Calculations on Al₂Ta₃HfC₂ (space group P3m1) with r²SCAN yield a volume of 14.7 Å³/atom.

With EAM (force field), we obtain for Ni₂PtFe (space group Pmma) (+3% biaxial strain parallel to (100)) a volume of 12.1 Å³/atom.

With GGA-PBEsol, we obtain for LaYN2 (space group C2/m) a volume of 16.4 Å³/atom.

Measurements on unstrained CaF2 (Fm-3m) find a volume of 13.59 Å³/atom (298 K, diffraction). With GGA-PBE, we obtain for fluorite calcium difluoride (-1% biaxial strain parallel to (001)) a volume of 13.7 Å³/atom.

With PET-OMat-S (machine-learned potential), we obtain for SnNi₂LaSi (space group I4mm) a volume of 18.6 Å³/atom.

Measurements on BN (F-43m) find a volume of 5.91 Å³/atom (diffraction). With DFT-LDA, we obtain for wurtzite boron nitride a volume of 5.8 Å³/atom.

With GGA-PBEsol, we obtain for ZnCoOS (space group P3m1) (-1.2% biaxial strain parallel to (0001)) a volume of 14.4 Å³/atom.

With r²SCAN, we obtain for NbTiSr₂O₆ (space group P4/mmm) (+1.5% biaxial strain parallel to (001)) a volume of 12.8 Å³/atom.

With GGA-PBEsol, we obtain for RbKFBr (space group Pmmm) (under 2 GPa pressure) a volume of 24.5 Å³/atom.

Measurements on LaH2 (Fm-3m) find a volume of 15.17 Å³/atom (diffraction). Calculations on fluorite-type lanthanum dihydride with GGA-PBEsol yield a volume of 14.6 Å³/atom.

With PW91, we obtain for Ni₂GeSi (space group P2₁/m) (under 7.5 GPa pressure) a volume of 12.5 Å³/atom.

Calculations on In₂PAs (space group P4̄m2) (under 2 GPa pressure) with rSCAN yield a volume of 26.3 Å³/atom.